Calculated properties

compound & symmetry & system & method & V/N [Å^3/atom] & experiment \\
\hline
PtGa2I8 & C2/m & - & r2SCAN+rVV10 & 39.1 & - \\
Na$_{3}$O$_{5}$ScTh & #8 & - & DFT-r2SCAN & 13.4 & - \\
Ba$_{2}$Lu$_{2}$O$_{9}$RaU & #194 & - & DFT-r2SCAN & 16.7 & - \\
Th4Pa3Ru3 & P63mc & - & DFT-r2SCAN & 25.5 & - \\
H$_{5}$IrKLa & #129 & - & DFT-r2SCAN & 14.7 & - \\
BaO$_{6}$SnTi$_{2}$ & #99 & - & DFT-r2SCAN & 13.9 & - \\
Pd$_{2}$ZnZr & #139 & spin-restricted & DFT-r2SCAN & 16.1 & - \\
raspite (O$_{4}$PbW) & - & - & DFT-r2SCAN & 15.2 & volume = 14.89 Å³/atom (diffraction) \\
CSeY$_{2}$ & #166 & - & r2SCAN+rVV10 & 20.0 & - \\
Co3MnO4 & I-42m & - & r2SCAN+U & 12.2 & - \\
ThTiGeO6 & Cm & - & DFT-HSE06 & 12.6 & - \\
AlBiIrO$_{6}$ & #149 & - & DFT-HSE06 & 12.1 & - \\